Computed values

We ran DFT-LDA on Al1 Bi1 O2 [C2/m, No. 12] and found that its calculated band gap is 0.00 eV.
We ran GW (G0W0 from PBEsol) on CsInO2 [R-3m] (on the lattice of RbInO2) and found that its calculated band gap is 3.78 eV.
When V2MoO8 [Cmm2] (+2% uniaxial strain along [001]) is calculated with CAM-B3LYP, the calculated band gap is 5.29 eV.
When unstrained RuGe (B20 cubic, P213) is measured, the band gap is 0.15 eV (ceramic, electrical resistivity). We ran B3PW91 on B20 RuGe [P213] (-1% uniaxial strain along [110]) (remark: doubtful) and found that its calculated band gap is 0.91 eV.
When Li3 Se4 Ta1 [P-43m, No. 215] (on the lattice of Li3TaS4) is calculated with DFT-LDA, the calculated band gap is 2.49 eV.
When Mo2 S8 W1 Zr1 [P-6m2, No. 187] is calculated with r2SCAN meta-GGA, the calculated band gap is 0.00 eV.
We ran HSE06 hybrid DFT on Ca4 O1 S3 [Pmn21, No. 31] and found that its calculated band gap is 3.92 eV.
Measurements on unstrained GeO2 (rutile, P42/mnm) find a band gap of 4.68 eV. When rutile GeO2 (-2% uniaxial strain along [110]) is calculated with HSE06 hybrid DFT, the calculated band gap is 3.91 eV.
When O8 Sc3 Y1 [Cm, No. 8] (+0.8% biaxial strain in the (010) plane) is calculated with WC, the calculated band gap is 3.34 eV.
In experiments on BaSi2 (orthorhombic BaSi2 type, Pnma), the band gap is 1.3 eV (300 K, indirect). When EuGe2-type BaSi2 is calculated with WC, the calculated band gap is 0.00 eV.
When GaAlInB2N5 [Cm] (-0.8% biaxial strain in the (001) plane) is calculated with DD-r²SCANH, the calculated band gap is 3.68 eV.
We ran HSE06+D3 on Sr4Cl3FAt4 [I-42m] and found that its calculated band gap is 4.12 eV.